Computed values

tetragonal Rb2SCl4I2 in #139
functional: GGA-PBEsol
atomic volume: 30.4 Å³ per atom

tetragonal V3Mo2Ru in #123
functional: TPSS
atomic volume: 14.0 Å³ per atom

monoclinic LuScIn4S8 in #12, under biaxial strain of -1% in the (010) plane
functional: PET-OMAD-S (machine-learned potential)
atomic volume: 23.4 Å³ per atom

orthorhombic Cs3Au2I in #71, uniaxially strained by -2% along [001]
functional: PET-OMat-S (machine-learned potential)
atomic volume: 54.4 Å³ per atom

tau-MnAl, under biaxial strain of -1.6% in the (110) plane
functional: SCAN
atomic volume: 12.9 Å³ per atom

rhombohedral Al3B2P3As2 in #160, under biaxial strain of +0.75% in the (0001) plane
functional: MACE-MPA-0 (machine-learned potential)
atomic volume: 18.2 Å³ per atom

CaAgSb in F-43m
functional: GGA-PBEsol
atomic volume: 25.3 Å³ per atom
experiment: CaAgSb (Pnma): volume = 24.75 Å³/atom (diffraction)

monoclinic CuBSe2 in #12
functional: GAM
atomic volume: 20.9 Å³ per atom

rhombohedral Ti4NbMo3C4 in #160
functional: GGA-PBEsol
atomic volume: 12.6 Å³ per atom

rhombohedral Ge3Si2 in #166, under biaxial strain of +3% in the (0001) plane
functional: r2SCAN meta-GGA
atomic volume: 22.7 Å³ per atom

SbI3Br2Cl6 in P-1, at 1.5 GPa
functional: rVV10
atomic volume: 29.6 Å³ per atom

V2AlC MAX phase in #194
functional: PET-MAD-S 1.6 (machine-learned potential)
atomic volume: 11.8 Å³ per atom